DFT results

## PdSeS (space group Pca21)
HSE06 hybrid DFT results
theoretical widest gap near the Fermi level: 0.816 eV
theoretical gap between filled and empty levels: 0.816 eV
experiment: PdSeS (alloy, Pbca): band gap = 0.65 eV

## PbSnSe2Te (space group R3m), sheet, 1 layer
SevenNet-l3i5 (machine-learned potential) results
remark: doubtful: it includes the strain energy of another functional's geometry
energy of formation: -0.28 eV/atom

## Ga3AsSb2(100) surface (space group No. 119), 8.4-Å-thick slab
GGA-PBEsol results
ionization energy: 4.57 eV

## SnZnTe2 (space group R3m), sheet, 1 layer
PBE+D3(BJ) results
energy of formation: -0.10 eV/atom

## GeSi2(100) surface (space group No. 119), H-capped slab of thickness 3.9 Å
GGA-PBE results
electron affinity: 2.98 eV

## HfZr2Ti2N5(110) surface (space group No. 139), 6.7-Å-thick slab
GGA-PBE results
surface energy: 1.27 J/m2

## HfZrTiS6 (space group R3), sheet, 2 layers
PBE+D3(BJ) results
hole mass (harmonic mean over directions): 0.226 m_e

## Rb3NaMg4F12 (space group No. 229), neutral interstitial Cu (Cu(i)), calculated in a cell of 40 atoms
GGA-PBE results
largest shift of a host atom: 1.132 Å